Within SevenNet-l3i5 (machine-learned potential), SnSc2MgO6 in R3 is found to have an enthalpy of formation of -2.78 eV per atom. RuMnYGe2 in I-4m2 was studied in GGA-PBEsol, where its volume per atom equals 16.8 Å^3/atom. Within GGA-PBEsol, Ba2CaSe3 in P-3m1 is found to have a static k value of 13.4. hexagonal K3Bi in P63/mmc was studied in GGA-PBEsol (remark: doubtful: the gap is so narrow that the bands may be crossed or inverted), where its computed lowest direct band-gap energy E_dir equals 0.096 eV. Within r²SCAN, Xe in Im-3m (+1.2% shear strain between [001] and [110]) (remark: doubtful) is found to have a reciprocal of the direction-averaged inverse hole effective mass of 2.120 m_e. Within r2SCAN+D3(BJ), TaZrSe2Te2 in P-3m1 (at 1.5 GPa) is found to have a volume strain εV of -3.952 %. When N2 (Pa-3) is measured, the optical gap is 8.5 eV (film, 6 K, VUV absorption). Within PBEsol+D3(BJ), N in P21 is found to have a computed lowest direct band-gap energy E_dir of 7.048 eV. Within HSE06, MnFe3Ni8 in Fmmm (+4.5% shear strain between [001] and [010]) is found to have a computed energy band gap of 0.00 eV. CoHfGe in Pnma was studied in r²SCAN, where its longest center-to-vertex distance in the Hf coordination polyhedron equals 3.464 Å. Pd4Mn in P-1 (ε_[010] = -0.5%, uniaxial) was studied in r²SCAN, where its volume per atom equals 14.9 Å^3/atom. K4Mg4As2BiSb in I4mm was studied in r²SCAN, where its enthalpy of formation equals -0.75 eV per atom. C9H9NO2 in P-1 (under biaxial strain of +2.4% in the (001) plane, other dimensions fixed) was studied in DD-RSH-CAM, where its computed lowest direct band-gap energy E_dir equals 5.851 eV. In experiments on unstrained SiSe2 (phase not stated), the band gap is 2.4 eV. SiSe2 in P-3m1 (+1.5% biaxial strain parallel to (0001)) was studied in HSE06+D3, where its computed energy band gap equals 1.21 eV. LaYMnRh2 in Pmmn was studied in GGA-PBEsol, where its computed energy band gap equals 0.00 eV. Within vdW-DF2, Ag7Ge in Fm-3m (+1% biaxial strain in the (001) plane, other dimensions held) is found to have a computed energy band gap of 0.00 eV. Within HISS, FeLaO3 in P4/mbm (remark: doubtful) is found to have a computed energy band gap of 2.40 eV. Within r²SCAN, Ag6AuPtSc4 in I4mm is found to have a c33 of 178.6 GPa, a c44 of 50.82 GPa, a Poisson's ratio (Voigt–Reuss–Hill average) of 0.330, a longitudinal acoustic velocity (polycrystalline average) of 4.199 km s⁻¹, a shear sound speed (polycrystalline) of 2.113 km s⁻¹ and a Debye temperature (elastic) of 267.7 K. Nb3Mo3SnGe in R3 was studied in WC, where its enthalpy of formation equals -0.21 eV per atom. ordered Mg0.125Hg0.875O in Cm was studied in LAK (remark: doubtful: it includes the strain energy of another functional's geometry), where its enthalpy of formation equals -0.51 eV per atom. Within r²SCAN, Bi5InSr2 in Cmmm (shear strain of +4.5% between the [100] and [010] directions) is found to have a DOS within ~0.2 eV of EF of 0.595 states/eV per atom and a τ_shear of 1.093 GPa. Within r2SCAN+rVV10, ordered TiSe0.25Te1.75 in Pm is found to have an average Ti-site bond length (6 nearest neighbors) of 2.766 Å. Within GGA-PBEsol, CaIrCoSi2 in F222 (I-4m2 order) is found to have a DOS within ~0.4 eV of EF of 0.400 states/eV per atom. When unstrained TiCaO3 (orthorhombic, Pnma) is measured, the density is 4.1 g/cm³. When unstrained TiCaO3 (tetragonal, I4/mcm) is measured, a = 5.498, c = 7.783 Å (high-temperature phase, between 1498 and 1634 K). tetragonal TiCaO3 (ε_[001] = -1.5%, uniaxial) was studied in HSE06, where its lattice constant a equals 5.387 Å, its c equals 7.638 Å, its D_calc equals 4.074 g/cm3, its average distance from each atom to its closest neighbor equals 2.028 Å, its d_min(O–first shell) equals 1.909 Å and its longest center-to-vertex distance in the O coordination polyhedron equals 1.949 Å. In2B2PAs3 in Cm was studied in r²SCAN, where its volume per atom equals 19.7 Å^3/atom.